{"formula": "Sr2SnO4", "sg": "P42/ncm", "case": "+2.4% biaxial strain in the (001) plane", "xc": "OFR2", "calculated band gap [eV]": 2.77, "observed": "unstrained Sr2SnO4 (Cmce): optical gap 4.6 eV (roughly, at an unstated temperature, by optical absorption)"}
{"formula": "barium copper arsenide (BaCu4As2)", "sg": "R-3m, #166", "case": "+1.6% biaxial strain in the (0001) plane, other dimensions held", "xc": "HSE", "calculated band gap [eV]": 0.00}
{"formula": "Fe-Ir-In compound FeIr4In3", "sg": "P4/mmm, #123", "xc": "LDA", "calculated band gap [eV]": 0.00}
{"formula": "ordered PbMg2S0.5Se2.5", "sg": "P3m1, #156", "xc": "r²SCAN", "calculated band gap [eV]": 1.29}
{"formula": "LiAg4", "sg": "Immm", "xc": "r²SCAN", "calculated band gap [eV]": 0.00}
{"formula": "HgGaCl4", "sg": "P-1", "xc": "SCAN+rVV10", "calculated band gap [eV]": 3.15}
{"formula": "C9H6FeO8", "sg": "P-1, #2", "case": "at 0.5 GPa", "xc": "r²SCAN+D3(BJ)", "calculated band gap [eV]": 2.56}
{"formula": "NbAu2", "sg": "P6/mmm", "xc": "optB86b-vdW", "calculated band gap [eV]": 0.00}
{"formula": "Lu2Cu2SrPbS6", "sg": "Amm2", "case": "-1.5% uniaxial strain along [100]", "xc": "HSE", "calculated band gap [eV]": 2.59}
{"formula": "C10H6Cl2AuI4N2", "sg": "P-1, #2", "xc": "HSE06+D3(BJ)", "remark": "doubtful: the cells may be in different spin or electronic states, so their differences needn't come from the stated change", "calculated band gap [eV]": 0.00}
{"formula": "magnesium cerium nickel phosphide (MgCeNi2P2)", "sg": "P-3m1, #164", "xc": "HSE12s", "calculated band gap [eV]": 0.00}
{"formula": "kesterite Cu2ZnSiS4", "sg": "I-4, #82", "xc": "HSE", "calculated band gap [eV]": 3.04, "observed": "Cu2ZnSiS4 (wurtz-stannite, Pmn21): band gap 2.97 eV (300 K, indirect)"}
{"formula": "Tl2NbO3F", "sg": "I4mm, #107", "xc": "BLYP", "calculated band gap [eV]": 1.86}
{"formula": "BeP2", "sg": "P21/c", "case": "at 5 GPa", "xc": "HSE", "calculated band gap [eV]": 1.66}
{"formula": "Sn3HfSSe7", "sg": "Cm, #8", "xc": "HSE", "calculated band gap [eV]": 0.55}
{"formula": "V-Nb-Ga compound V2NbGa2", "sg": "P4/mbm, #127", "case": "-2.4% uniaxial strain along [110]", "xc": "v2-sregTM", "calculated band gap [eV]": 0.00}
{"formula": "LaClAt2", "sg": "R3m, #160", "xc": "r²SCAN+SOC", "calculated band gap [eV]": 1.78}
{"formula": "C26H26S2", "sg": "P-1, #2", "case": "at 3 GPa", "xc": "DD-r²SCANH", "calculated band gap [eV]": 3.58}
{"formula": "Ta-Co compound TaCo3", "sg": "I4/mmm, #139", "case": "on the lattice of TaIr3", "xc": "AM05", "calculated band gap [eV]": 0.00}
{"formula": "Mg4Zn2S3Te3", "sg": "P3m1, #156", "case": "at 3 GPa", "xc": "r²SCANh", "calculated band gap [eV]": 2.62}
{"formula": "Sc-Ti-Ag compound ScTiAg4", "sg": "P4/mmm, #123", "case": "on the lattice of ScTiCu4", "xc": "LDA", "calculated band gap [eV]": 0.00}
{"formula": "Ta-Co compound Ta8Co", "sg": "I4/mmm, #139", "case": "-2% biaxial strain in the (001) plane", "xc": "HSE", "calculated band gap [eV]": 0.00}
{"formula": "MgLa2SiO6", "sg": "R-3", "case": "-1.2% biaxial strain in the (0001) plane", "xc": "PBEsol0", "calculated band gap [eV]": 6.12}
{"formula": "indium gold aluminum phosphide (InAu2Al2P5)", "sg": "C222_1, #20", "xc": "HSE12s", "calculated band gap [eV]": 0.00}
{"formula": "Pb2ZnS2Se", "sg": "Cmc2_1, #36", "xc": "evGW0@PBEsol", "calculated band gap [eV]": 1.43}
{"formula": "ZrAuIn", "sg": "F-43m", "xc": "GGA-PBEsol", "calculated band gap [eV]": 0.45}
{"formula": "MoTlCl6", "sg": "Fm-3m", "xc": "GGA-PBEsol", "calculated band gap [eV]": 0.00}
{"formula": "Mg7CuO8", "sg": "P4/mmm", "xc": "HISS", "remark": "doubtful", "calculated band gap [eV]": 2.15}
{"formula": "V-Au compound V4Au", "sg": "Fmmm, #69", "xc": "r²SCAN", "calculated band gap [eV]": 0.00}
{"formula": "Al3BAs3Sb", "sg": "Amm2, #38", "case": "-1% uniaxial strain along [001]", "xc": "r²SCANh", "calculated band gap [eV]": 1.49}
{"formula": "La-Au-Ga compound LaAu4Ga3", "sg": "P4/mmm, #123", "xc": "HSE", "calculated band gap [eV]": 0.00}
{"formula": "rubidium potassium zinc selenide (RbKZnSe)", "sg": "F-43m, #216", "xc": "r²SCAN", "calculated band gap [eV]": 2.13}